First-principles data

Formula & Space group & Case & experimental value & Theory & Result \\
\hline
Sc$_{2}$B$_{3}$C & P6/mmm, hexagonal & - & - & r2SCAN meta-GGA & net magnetic moment 0.00 μB/atom \\
Li$_{2}$O & P-31m, trigonal & - & Li2O (anti-CaF2 type, Fm-3m): formation enthalpy -599.1 kJ/mol & r2SCAN meta-GGA & formation energy -1.85 eV/atom \\
Fe$_{3}$Pt & P6$_{3}$/mmc, hexagonal & - & Fe3Pt (Pm-3m): volume 12.97 Å³/atom (diffraction) & r2SCAN meta-GGA & volume 13.2 Å³/atom \\
Li$_{4}$Ag$_{11}$Al & I4/mmm, tetragonal & V$_{\mathrm{Li}}^{×}$ & - & r2SCAN meta-GGA & change of the net moment by a vacancy 0.00 μB \\